Co7Li4O16 (P2_1)
functional: GGA-PBEsol
volume: 9 Å³/atom

Sn4Ge2Se3Te3 (P2/m), at 2 GPa
functional: r²SCAN
volume: 27 Å³/atom

stannite SnCdCu2S4, +1% uniaxial strain parallel to [100]
functional: GGA-PBEsol
volume: 21 Å³/atom

CoRu5Ta2 (P4/mmm)
functional: GGA-PBEsol
volume: 14 Å³/atom

ordered Ti2Mo0.5W0.5SeTe5 (Cm), -3% uniaxial strain parallel to [010]
functional: rVV10
volume: 26 Å³/atom

SnZnK2Se4 (I-42m)
functional: AM05
volume: 27 Å³/atom

BiSn2Au6Ni3 (P3m1)
functional: HSE
volume: 18 Å³/atom

LuTlSe2 (R-3m)
functional: GGA-PBEsol
volume: 27 Å³/atom

PdAgSn6 (R-3)
functional: HSE
volume: 25 Å³/atom

Ag6Ti2HfMg3 (Cmmm)
functional: GGA-PBEsol
volume: 18 Å³/atom

Ir4Mn (C2/m)
functional: GGA-PBEsol
volume: 14 Å³/atom

FePt2Ag (P4/mmm)
functional: EAM (force field)
volume: 14 Å³/atom

Al2Ca2Te5 (P-3m1)
functional: r²SCAN+D3(BJ)
volume: 33 Å³/atom

AcLaBa2O4I2 (Amm2)
functional: MACE-MPA-0 (machine-learned potential)
volume: 27 Å³/atom

FeSi-type ZrSb
functional: PET-OMat-S (machine-learned potential)
volume: 23 Å³/atom

AlIn4N4As (R3m), -2.4% uniaxial strain parallel to [0001]
functional: SG4
volume: 16 Å³/atom

Pb2TiCaO6 (P4mm)
functional: r²SCAN
volume: 14 Å³/atom

Ge (R-3m)
functional: WC
volume: 19 Å³/atom
experimental value: Ge (Fd-3m): volume = 22.64 Å³/atom (298 K, diffraction)

ZnNi4Sc (F-43m), under biaxial strain of +0.75% in the (001) plane
functional: MACE-MPA-0 (machine-learned potential)
volume: 13 Å³/atom

Ni6Zr7 (R-3m)
functional: HSE
volume: 16 Å³/atom

Y3As2Bi (P-3m1), P3m1-type order, 33% pairs of dissimilar atoms
functional: GGA-PBEsol
volume: 26 Å³/atom

HfS2 (P63/mmc)
functional: LDA
volume: 20 Å³/atom

AlB3As4 (R3m), +2% uniaxial strain parallel to [1-100]
functional: r²SCAN
volume: 16 Å³/atom

WHf6Si (Pm-3)
functional: r²SCAN+rVV10
volume: 20 Å³/atom